Simulation summary

We ran MACE-MPA-0 (machine-learned potential) on Ba2Al3GaO8 (space group P1) and found that its mean atomic volume is 15.7 A^3/atom.
When Ba2PbS3 (space group #164) is calculated with DFT (PBEsol), the lowest Γ-point phonon frequency excluding acoustic modes (imaginary reported as negative) is 37.98 cm-1.
We ran GW (G₀W₀@PBE) on cubic SrCl2 ((001)-plane biaxial strain: -4.5%, cell clamped out of plane) and found that its theoretical direct gap E_g,dir is 7.724 eV. As measured, unstrained SrCl2 (Fm-3m) has a band gap of 7.5 eV (Cl K and L2).
We ran DFT (r2SCAN) on ordered Sn0.875Si0.125 (space group #160) ((11-20) biaxial strain, ε = +0.75%) and found that its mean atomic volume is 33.6 A^3/atom.
We ran hybrid DFT (HSE06) on ordered Sn0.9Si0.1 (space group #160) ((0001) biaxial strain, ε = +1%) and found that its theoretical energy band gap is 0.00 eV.
We ran DFT (r2SCAN) on Ti2NiAl3 (space group #156) and found that its formation energy per atom is -0.20 eV per atom.
When Sc3C (space group #193) is calculated with SevenNet-0 (machine-learned potential), the elastic constant C44 is 17.79 GPa, the VRH Poisson's ratio is 0.357, the polycrystalline longitudinal sound velocity is 6.074 km/s, the v_t (polycrystal) is 2.867 km/s and the θ_D from the mean sound velocity is 355.8 K.
We ran DFT (PBEsol) on Cr3SnGe2 (space group #191) (remark: without LO-TO splitting) and found that its highest-frequency Γ mode without LO–TO splitting is 360 cm-1.